In experiments on unstrained UMn2Ge2 (I4/mmm), the volume is 17.12 Å³/atom (diffraction). Calculations on UMn2Ge2 (space group #139) ((001) plane strained biaxially by +1.2%) with MACE-MPA-0 (machine-learned potential) yield a V/N of 16.7 A^3/atom.

Calculations on RhSnTe (space group #14) (at 1 GPa) with HSE06 hybrid DFT yield a calculated E_g (direct) of 0.698 eV.

With HSE06 hybrid DFT, we obtain for Hf6ZrTiP2 (space group #123) a formation energy of -0.28 eV/atom.

Calculations on Ir3Au (space group #139) with rMS-RPBEl yield a V/N of 14.6 A^3/atom.

With HSE06 hybrid DFT, we obtain for TaRh2Al (space group P4/mmm) (-3% uniaxial strain along [110]) a calculated band gap of 0.00 eV.

With r²SCAN+D3(BJ), we obtain for montroydite (HgO) (space group #62) (-2.4% uniaxial deformation along [010], cell otherwise fixed) an optical transition energy (median) of 5.665 eV and a uniaxial tensile stress (negative in compression) of -1.675 GPa.

Calculations on NaCa2Fe2N3 (space group #9) with PET-OMat-S (machine-learned potential) yield a V/N of 14.6 A^3/atom.

Experiment gives C6H10O3 (P32) at ambient pressure a volume of 8.81 Å³/atom (180 K, diffraction). With optB88-vdW, we obtain for C6H10O3 (space group #145) (at 8 GPa) a V/N of 6.5 A^3/atom.

Calculations on Cs2CeI6 (space group #164) with r2SCAN meta-GGA (remark: doubtful) yield a reciprocal of the direction-averaged inverse hole effective mass of 1.043 mₑ.

Calculations on Fe2NiPt (space group #123) with GGA-PBEsol yield a calculated band gap of 0.00 eV.

With r²SCAN+rVV10, we obtain for Ti2Re2S3Te5 (space group P3m1) (remark: doubtful) a highest spin magnetic moment among all atomic sites of 0.787 μB.

With GGA-PBEsol, we obtain for CsBrF6 (space group R-3m) (+3% uniaxial strain along [0001]) a calculated band gap of 3.86 eV.

With PET-OMat-S (machine-learned potential), we obtain for BaSrPt2Zn3 (space group #8) an isotropic shear modulus μ (Hill approximation) of 24.51 GPa, a modulus of elasticity (Hill average) of 64.35 GPa, a ν_VRH of 0.313, a v_L (polycrystal) of 3.296 km/s, a transverse wave speed c_T in a polycrystalline solid of 1.720 km/s and a θ_D^el of 200.8 K.

With MACE-MPA-0 (machine-learned potential), we obtain for MgZnSi2O6 (space group #156) a C11 of 74.13 GPa, a C12 of 302.1 GPa, a C13 of 111.5 GPa, a C33 of 375.9 GPa and a C44 of 66.08 GPa.

In the lab, Cd2GeO4 (Pnma) shows a volume of 13.54 Å³/atom (diffraction). With vdW-DF-C09, we obtain for Cd2GeO4 (space group #139) a V/N of 11.7 A^3/atom.

Calculations on GaAl6NAs6 (space group Cm) with GFN1-xTB (tight binding) yield a V/N of 20.1 A^3/atom.

Calculations on SrCaSn2O6 (space group #31) with GGA-PBEsol yield a formation energy of -2.36 eV/atom.

Calculations on HfWSe4 (space group P2/m) with r²SCAN+rVV10 yield a density of states within about 0.2 eV of the Fermi energy of 0.512 states/eV per atom, an isotropic shear modulus μ (Hill approximation) of 29.30 GPa, a modulus of elasticity (Hill average) of 70.77 GPa and a ν_VRH of 0.208.

Calculations on NbMo2Se4Te2 (space group #187) with rev-vdW-DF2 yield a net magnetic moment μ of 0.06 μB/atom.

Calculations on CuNb2Sb3 (space group #115) with rev-vdW-DF2 yield a V/N of 20.5 A^3/atom.

Calculations on SrRuTeO6 (space group #149) with MACE-MPA-0+D3(BJ) (machine-learned potential) yield an isotropic shear modulus μ (Hill approximation) of 38.57 GPa, a modulus of elasticity (Hill average) of 100.8 GPa, a C11 of 180.9 GPa, a C12 of 92.98 GPa, a C13 of 50.05 GPa and a C33 of 95.77 GPa.

With r²SCANh, we obtain for In3AlGa2As3Sb3 (space group #157) a calculated E_g (direct) of 0.601 eV.

When InN (P63mc) is measured, the volume is 15.39 Å³/atom (diffraction). Calculations on InN (space group #160) with MACE-MPA-0 (machine-learned potential) yield a V/N of 16.2 A^3/atom.

Calculations on CaAl2Sb (space group #123) (using the CaIn2Sb cell parameters) with GGA-PBEsol yield a density of states within about 0.2 eV of the Fermi energy of 0.491 states/eV per atom.

Calculations on Sn5SiN8 (space group R-3m) with r2SCAN meta-GGA yield a calculated density of 7.036 g/cm3, an average distance from each atom to its closest neighbor of 2.032 Å, a length of lattice vector a of 6.265 Å, a c lattice constant of 15.28 Å and an average nearest-neighbor distance at the 6-coordinate Si site of 1.992 Å.

Calculations on CrFe5Al4 (space group #123) with MACE-MPA-0 (machine-learned potential) yield a C44 of 133.5 GPa, a ν_VRH of 0.226, a v_L (polycrystal) of 6.519 km/s, a transverse wave speed c_T in a polycrystalline solid of 3.878 km/s and a θ_D^el of 564.5 K.

As measured, C5H5Cl3Ti (P21/m) has a volume of 14.71 Å³/atom (296 K, diffraction). Calculations on C5H5Cl3Ti (space group #11) with rVV10 yield a V/N of 13.9 A^3/atom.

Calculations on MnGeSb2O8 (space group #65) with GGA-PBEsol (remark: not the ground state) yield a formation energy of -1.49 eV/atom.

Calculations on NbGe2 (space group #139) ((001) plane strained biaxially by +1.5%) with HISS yield a V/N of 16.3 A^3/atom.

With GGA-PBEsol, we obtain for Ge3STe2 (space group Cm) (remark: without LO-TO splitting) a highest optical phonon frequency at Γ of 223 cm^-1.

Calculations on Hf3Zr2TiAg6 (space group #35) with GGA-PBEsol yield a formation energy of -0.13 eV/atom.

With MACE-MPA-0 (machine-learned potential), we obtain for CaCdC2O6 (space group #148) a formation energy of -1.99 eV/atom.